Computed values

[r²SCAN] ZnMg₄O₅ (I4/mmm): calculated band-gap energy = 3.3 eV
[HSE06@PBE] fluorite HfO₂: calculated band-gap energy = 5.6 eV [experimental value: HfO2 (phase not stated): band gap 5.65 eV (indirect)]
[r²SCAN] Sn₄Pt (Ccce), -3.6% (001) biaxial strain, out-of-plane dimension fixed: calculated band-gap energy = 0.0 eV [experimental value: unstrained Sn4Pt (orthorhombic Sn4Pt type, Ccce): band gap 0 eV (metallic, no gap)]
[HSE] NbPb₂ScO₆ (P4/mmm): calculated band-gap energy = 2.4 eV [experimental value: NbPb2ScO6 (alloy, Pm-3m): band gap 3.2 eV (optical absorption edge)]